DFT results

According to vdW-DF2, CaC2-type LuC₂ has a volume per atom of 13.8 A^3/atom.

In the lab, Sn2Ir (Fm-3m) shows a volume of 21.22 Å³/atom (diffraction). At the r²SCAN+D4 level, cubic Sn₂Ir in Fm-3m, No. 225 shows a volume per atom of 21.3 A^3/atom.

Experimentally, CdGeP2 (I-42d) has a volume of 22.15 Å³/atom (diffraction). According to optB86b-vdW, chalcopyrite CdGeP₂ in I-42d, No. 122 has a volume per atom of 22.6 A^3/atom.

Experiment gives GaP (F-43m) a volume of 20.24 Å³/atom (diffraction). According to PBE0, GaP has a volume per atom of 20.4 A^3/atom.

In experiments on AuYGe (P63mc), the volume is 20.52 Å³/atom (diffraction). According to r2SCAN, hexagonal AuYGe in P6₃mc, No. 186 has a volume per atom of 20.9 A^3/atom.

When TbN (Fm-3m) is measured, the volume is 15.01 Å³/atom (diffraction). According to LDA, cubic TbN in Fm-3m, No. 225 has a volume per atom of 14.3 A^3/atom.

In the lab, Al3Sc2Y3O12 (Ia-3d) shows a volume of 11.55 Å³/atom (diffraction). According to r2SCAN, Al₃Sc₂Y₃O₁₂ garnet has a volume per atom of 11.7 A^3/atom.

As measured, BaIrO3 (Pm-3m) has a volume of 13.79 Å³/atom (diffraction). According to AM05, BaIrO3 in Pm-3m has a volume per atom of 12.8 A^3/atom.